{"formula": "vacancy-ordered double perovskite cesium hexaiodoplatinate", "case": "element: Cs", "xc": "a learned potential, harmonic, on a structure that the potential relaxed and DFT didn't", "MLIP-predicted lowest ω_opt(Γ) (< 0 if imaginary) [1/cm]": 30, "ω_max(Γ) (MLIP, no LO-TO splitting) [1/cm]": 190, "MLIP-predicted frequency of the softest cell-doubling mode (negative for an unstable mode) [1/cm]": 21, "largest imaginary phonon frequency from a machine-learning potential (given as negative, 0 if none) [1/cm]": 0, "highest phonon wavenumber calculated with a machine-learning force field [1/cm]": 191, "mean phonon frequency ⟨ω⟩ (MLIP) [1/cm]": 82, "experiment": "highest zone-centre phonon 180 cm⁻¹ (powder, far-infrared ATR-FTIR)"}
{"formula": "hexagonal barium strontium sulfide (BaSr2S3)", "sg": "P63/mmc", "xc": "PET-MAD, harmonic, on a structure that the potential relaxed and DFT didn't", "MLIP-predicted lowest ω_opt(Γ) (< 0 if imaginary) [1/cm]": 45, "ω_max(Γ) (MLIP, no LO-TO splitting) [1/cm]": 281, "MLIP-predicted frequency of the softest cell-doubling mode (negative for an unstable mode) [1/cm]": 23, "largest imaginary phonon frequency from a machine-learning potential (given as negative, 0 if none) [1/cm]": 0, "highest phonon wavenumber calculated with a machine-learning force field [1/cm]": 284, "mean phonon frequency ⟨ω⟩ (MLIP) [1/cm]": 151}
{"formula": "Ca5Si2N6", "sg": "C2/m", "xc": "PET-MAD, harmonic (on a structure that the potential relaxed and DFT didn't)", "MLIP-predicted lowest ω_opt(Γ) (< 0 if imaginary) [1/cm]": -87, "ω_max(Γ) (MLIP, no LO-TO splitting) [1/cm]": 802, "MLIP-predicted frequency of the softest cell-doubling mode (negative for an unstable mode) [1/cm]": -83, "largest imaginary phonon frequency from a machine-learning potential (given as negative, 0 if none) [1/cm]": -87, "highest phonon wavenumber calculated with a machine-learning force field [1/cm]": 851}
{"formula": "Na3GdO3", "sg": "Pm-3m", "xc": "a learned potential, harmonic, on a structure that the potential relaxed and DFT didn't", "MLIP-predicted lowest ω_opt(Γ) (< 0 if imaginary) [1/cm]": 136, "ω_max(Γ) (MLIP, no LO-TO splitting) [1/cm]": 396, "MLIP-predicted frequency of the softest cell-doubling mode (negative for an unstable mode) [1/cm]": 75, "largest imaginary phonon frequency from a machine-learning potential (given as negative, 0 if none) [1/cm]": 0, "highest phonon wavenumber calculated with a machine-learning force field [1/cm]": 595, "mean phonon frequency ⟨ω⟩ (MLIP) [1/cm]": 259}
{"formula": "orthorhombic strontium calcium bromide (SrCa2Br6)", "sg": "Pbcn", "xc": "a learned potential, harmonic, on a structure that the potential relaxed and DFT didn't", "MLIP-predicted lowest ω_opt(Γ) (< 0 if imaginary) [1/cm]": 20, "ω_max(Γ) (MLIP, no LO-TO splitting) [1/cm]": 254, "MLIP-predicted frequency of the softest cell-doubling mode (negative for an unstable mode) [1/cm]": 13, "largest imaginary phonon frequency from a machine-learning potential (given as negative, 0 if none) [1/cm]": 0, "highest phonon wavenumber calculated with a machine-learning force field [1/cm]": 258, "mean phonon frequency ⟨ω⟩ (MLIP) [1/cm]": 113}
{"formula": "rhombohedral NiC6Bi2", "sg": "R-3m", "xc": "PET-MAD, harmonic (on a structure that the potential relaxed and DFT didn't)", "MLIP-predicted lowest ω_opt(Γ) (< 0 if imaginary) [1/cm]": 34, "ω_max(Γ) (MLIP, no LO-TO splitting) [1/cm]": 1558, "MLIP-predicted frequency of the softest cell-doubling mode (negative for an unstable mode) [1/cm]": 13, "largest imaginary phonon frequency from a machine-learning potential (given as negative, 0 if none) [1/cm]": 0, "highest phonon wavenumber calculated with a machine-learning force field [1/cm]": 1593, "mean phonon frequency ⟨ω⟩ (MLIP) [1/cm]": 658}
{"formula": "orthorhombic rubidium lanthanum zinc telluride (Rb2La2ZnTe5)", "sg": "Cmcm", "xc": "PET-MAD, harmonic (on a structure that the potential relaxed and DFT didn't)", "MLIP-predicted lowest ω_opt(Γ) (< 0 if imaginary) [1/cm]": 5, "ω_max(Γ) (MLIP, no LO-TO splitting) [1/cm]": 188, "MLIP-predicted frequency of the softest cell-doubling mode (negative for an unstable mode) [1/cm]": 7, "largest imaginary phonon frequency from a machine-learning potential (given as negative, 0 if none) [1/cm]": 0, "highest phonon wavenumber calculated with a machine-learning force field [1/cm]": 188, "mean phonon frequency ⟨ω⟩ (MLIP) [1/cm]": 88}
{"formula": "Ca2PdPt2Be", "sg": "C2/m", "case": "element: Be", "xc": "a learned potential, harmonic, on a structure that the potential relaxed and DFT didn't", "MLIP-predicted lowest ω_opt(Γ) (< 0 if imaginary) [1/cm]": 86, "ω_max(Γ) (MLIP, no LO-TO splitting) [1/cm]": 307, "MLIP-predicted frequency of the softest cell-doubling mode (negative for an unstable mode) [1/cm]": 47, "largest imaginary phonon frequency from a machine-learning potential (given as negative, 0 if none) [1/cm]": 0, "highest phonon wavenumber calculated with a machine-learning force field [1/cm]": 391, "mean phonon frequency ⟨ω⟩ (MLIP) [1/cm]": 176}
{"formula": "hexagonal MnNi6Ge4Si2", "sg": "P6/mmm", "xc": "PET-OMat, harmonic, on a structure that the potential relaxed and DFT didn't", "MLIP-predicted lowest ω_opt(Γ) (< 0 if imaginary) [1/cm]": 17, "ω_max(Γ) (MLIP, no LO-TO splitting) [1/cm]": 426, "MLIP-predicted frequency of the softest cell-doubling mode (negative for an unstable mode) [1/cm]": 19, "largest imaginary phonon frequency from a machine-learning potential (given as negative, 0 if none) [1/cm]": 0, "highest phonon wavenumber calculated with a machine-learning force field [1/cm]": 426, "mean phonon frequency ⟨ω⟩ (MLIP) [1/cm]": 184}
{"formula": "trigonal silver bismuth selenide", "sg": "P-3m1", "xc": "a learned potential, harmonic, on a structure that the potential relaxed and DFT didn't", "MLIP-predicted lowest ω_opt(Γ) (< 0 if imaginary) [1/cm]": 44, "ω_max(Γ) (MLIP, no LO-TO splitting) [1/cm]": 153, "MLIP-predicted frequency of the softest cell-doubling mode (negative for an unstable mode) [1/cm]": 17, "largest imaginary phonon frequency from a machine-learning potential (given as negative, 0 if none) [1/cm]": 0, "highest phonon wavenumber calculated with a machine-learning force field [1/cm]": 181, "mean phonon frequency ⟨ω⟩ (MLIP) [1/cm]": 92}
{"formula": "orthorhombic rubidium chromium hafnium fluoride (RbCrHfF7)", "sg": "Amm2", "case": "element: Cr", "xc": "PET-OMat, harmonic (on a structure that the potential relaxed and DFT didn't)", "MLIP-predicted lowest ω_opt(Γ) (< 0 if imaginary) [1/cm]": 9, "ω_max(Γ) (MLIP, no LO-TO splitting) [1/cm]": 632, "MLIP-predicted frequency of the softest cell-doubling mode (negative for an unstable mode) [1/cm]": 6, "largest imaginary phonon frequency from a machine-learning potential (given as negative, 0 if none) [1/cm]": 0, "highest phonon wavenumber calculated with a machine-learning force field [1/cm]": 632, "mean phonon frequency ⟨ω⟩ (MLIP) [1/cm]": 237}
{"formula": "monoclinic sodium manganese iodide (Na2Mn5I12)", "sg": "P2/m", "case": "element: I", "xc": "PET-OMat, harmonic (on a structure that the potential relaxed and DFT didn't)", "MLIP-predicted lowest ω_opt(Γ) (< 0 if imaginary) [1/cm]": 26, "ω_max(Γ) (MLIP, no LO-TO splitting) [1/cm]": 176, "MLIP-predicted frequency of the softest cell-doubling mode (negative for an unstable mode) [1/cm]": 9, "largest imaginary phonon frequency from a machine-learning potential (given as negative, 0 if none) [1/cm]": 0, "highest phonon wavenumber calculated with a machine-learning force field [1/cm]": 179, "mean phonon frequency ⟨ω⟩ (MLIP) [1/cm]": 85}
{"formula": "monoclinic lithium cadmium chloride (Li2CdCl4)", "sg": "P21/m", "xc": "a learned potential, harmonic, on a structure that the potential relaxed and DFT didn't", "MLIP-predicted lowest ω_opt(Γ) (< 0 if imaginary) [1/cm]": 53, "ω_max(Γ) (MLIP, no LO-TO splitting) [1/cm]": 431, "MLIP-predicted frequency of the softest cell-doubling mode (negative for an unstable mode) [1/cm]": 14, "largest imaginary phonon frequency from a machine-learning potential (given as negative, 0 if none) [1/cm]": 0, "highest phonon wavenumber calculated with a machine-learning force field [1/cm]": 472, "mean phonon frequency ⟨ω⟩ (MLIP) [1/cm]": 182}
{"formula": "tetragonal potassium barium niobium oxide (KBa2Nb3O10)", "sg": "I-4m2", "xc": "PET-MAD, harmonic (on a structure that the potential relaxed and DFT didn't)", "MLIP-predicted lowest ω_opt(Γ) (< 0 if imaginary) [1/cm]": 40, "ω_max(Γ) (MLIP, no LO-TO splitting) [1/cm]": 952, "MLIP-predicted frequency of the softest cell-doubling mode (negative for an unstable mode) [1/cm]": -22, "largest imaginary phonon frequency from a machine-learning potential (given as negative, 0 if none) [1/cm]": -22, "highest phonon wavenumber calculated with a machine-learning force field [1/cm]": 952}
{"formula": "orthorhombic barium copper rhenium oxide (Ba2CuReO6)", "sg": "Imm2", "xc": "PET-OMat, harmonic (on a structure that the potential relaxed and DFT didn't)", "MLIP-predicted lowest ω_opt(Γ) (< 0 if imaginary) [1/cm]": 31, "ω_max(Γ) (MLIP, no LO-TO splitting) [1/cm]": 737, "MLIP-predicted frequency of the softest cell-doubling mode (negative for an unstable mode) [1/cm]": 44, "largest imaginary phonon frequency from a machine-learning potential (given as negative, 0 if none) [1/cm]": 0, "highest phonon wavenumber calculated with a machine-learning force field [1/cm]": 741, "mean phonon frequency ⟨ω⟩ (MLIP) [1/cm]": 263}
{"formula": "cubic cesium thallium tin bromide (CsTlSnBr6)", "sg": "F-43m", "case": "element: Tl", "xc": "a learned potential, harmonic, on a structure that the potential relaxed and DFT didn't", "MLIP-predicted lowest ω_opt(Γ) (< 0 if imaginary) [1/cm]": 7, "ω_max(Γ) (MLIP, no LO-TO splitting) [1/cm]": 224, "MLIP-predicted frequency of the softest cell-doubling mode (negative for an unstable mode) [1/cm]": 10, "largest imaginary phonon frequency from a machine-learning potential (given as negative, 0 if none) [1/cm]": 0, "highest phonon wavenumber calculated with a machine-learning force field [1/cm]": 243, "mean phonon frequency ⟨ω⟩ (MLIP) [1/cm]": 93}
{"formula": "hexagonal intermetallic YPtSn", "sg": "P-62m", "xc": "PET-MAD, harmonic (on a structure that the potential relaxed and DFT didn't)", "MLIP-predicted lowest ω_opt(Γ) (< 0 if imaginary) [1/cm]": 76, "ω_max(Γ) (MLIP, no LO-TO splitting) [1/cm]": 184, "MLIP-predicted frequency of the softest cell-doubling mode (negative for an unstable mode) [1/cm]": 55, "largest imaginary phonon frequency from a machine-learning potential (given as negative, 0 if none) [1/cm]": 0, "highest phonon wavenumber calculated with a machine-learning force field [1/cm]": 184, "mean phonon frequency ⟨ω⟩ (MLIP) [1/cm]": 116}
{"formula": "orthorhombic manganese uranate", "sg": "Imma", "xc": "PET-OMat, harmonic (on a structure that the potential relaxed and DFT didn't)", "MLIP-predicted lowest ω_opt(Γ) (< 0 if imaginary) [1/cm]": 16, "ω_max(Γ) (MLIP, no LO-TO splitting) [1/cm]": 695, "MLIP-predicted frequency of the softest cell-doubling mode (negative for an unstable mode) [1/cm]": 53, "largest imaginary phonon frequency from a machine-learning potential (given as negative, 0 if none) [1/cm]": 0, "highest phonon wavenumber calculated with a machine-learning force field [1/cm]": 720, "mean phonon frequency ⟨ω⟩ (MLIP) [1/cm]": 299}
{"formula": "cubic cesium calcium aluminum fluoride (CsCaAlF6)", "sg": "F-43m", "xc": "PET-MAD, harmonic (on a structure that the potential relaxed and DFT didn't)", "MLIP-predicted lowest ω_opt(Γ) (< 0 if imaginary) [1/cm]": 126, "ω_max(Γ) (MLIP, no LO-TO splitting) [1/cm]": 538, "MLIP-predicted frequency of the softest cell-doubling mode (negative for an unstable mode) [1/cm]": 72, "largest imaginary phonon frequency from a machine-learning potential (given as negative, 0 if none) [1/cm]": 0, "highest phonon wavenumber calculated with a machine-learning force field [1/cm]": 605, "mean phonon frequency ⟨ω⟩ (MLIP) [1/cm]": 275}
{"formula": "claudetite II (diarsenic trioxide)", "sg": "P21/c", "xc": "PET-MAD, harmonic (on a structure that the potential relaxed and DFT didn't)", "MLIP-predicted lowest ω_opt(Γ) (< 0 if imaginary) [1/cm]": 18, "ω_max(Γ) (MLIP, no LO-TO splitting) [1/cm]": 817, "MLIP-predicted frequency of the softest cell-doubling mode (negative for an unstable mode) [1/cm]": -5, "highest phonon wavenumber calculated with a machine-learning force field [1/cm]": 821, "experiment": "highest zone-centre phonon 814 cm⁻¹ (Raman)"}
{"formula": "RbGd3O4F2", "sg": "P-3", "xc": "a learned potential, harmonic, on a structure that the potential relaxed and DFT didn't", "MLIP-predicted lowest ω_opt(Γ) (< 0 if imaginary) [1/cm]": -53, "ω_max(Γ) (MLIP, no LO-TO splitting) [1/cm]": 619, "MLIP-predicted frequency of the softest cell-doubling mode (negative for an unstable mode) [1/cm]": -48, "largest imaginary phonon frequency from a machine-learning potential (given as negative, 0 if none) [1/cm]": -53, "highest phonon wavenumber calculated with a machine-learning force field [1/cm]": 620}
{"formula": "monoclinic Sr2Ge2F", "sg": "C2/m", "xc": "PET-MAD, harmonic, on a structure that the potential relaxed and DFT didn't", "MLIP-predicted lowest ω_opt(Γ) (< 0 if imaginary) [1/cm]": 67, "ω_max(Γ) (MLIP, no LO-TO splitting) [1/cm]": 277, "MLIP-predicted frequency of the softest cell-doubling mode (negative for an unstable mode) [1/cm]": 29, "largest imaginary phonon frequency from a machine-learning potential (given as negative, 0 if none) [1/cm]": 0, "highest phonon wavenumber calculated with a machine-learning force field [1/cm]": 277, "mean phonon frequency ⟨ω⟩ (MLIP) [1/cm]": 145}
{"formula": "triclinic potassium tantalum selenide (K3TaSe6)", "sg": "P1", "xc": "PET-MAD, harmonic (on a structure that the potential relaxed and DFT didn't)", "MLIP-predicted lowest ω_opt(Γ) (< 0 if imaginary) [1/cm]": 16, "ω_max(Γ) (MLIP, no LO-TO splitting) [1/cm]": 295, "MLIP-predicted frequency of the softest cell-doubling mode (negative for an unstable mode) [1/cm]": 3, "largest imaginary phonon frequency from a machine-learning potential (given as negative, 0 if none) [1/cm]": 0, "highest phonon wavenumber calculated with a machine-learning force field [1/cm]": 297, "mean phonon frequency ⟨ω⟩ (MLIP) [1/cm]": 119}
{"formula": "orthorhombic magnesium copper arsenide (MgCuAs)", "sg": "Cmcm", "xc": "PET-MAD, harmonic (on a structure that the potential relaxed and DFT didn't)", "MLIP-predicted lowest ω_opt(Γ) (< 0 if imaginary) [1/cm]": 40, "ω_max(Γ) (MLIP, no LO-TO splitting) [1/cm]": 300, "MLIP-predicted frequency of the softest cell-doubling mode (negative for an unstable mode) [1/cm]": 21, "largest imaginary phonon frequency from a machine-learning potential (given as negative, 0 if none) [1/cm]": 0, "highest phonon wavenumber calculated with a machine-learning force field [1/cm]": 303, "mean phonon frequency ⟨ω⟩ (MLIP) [1/cm]": 158}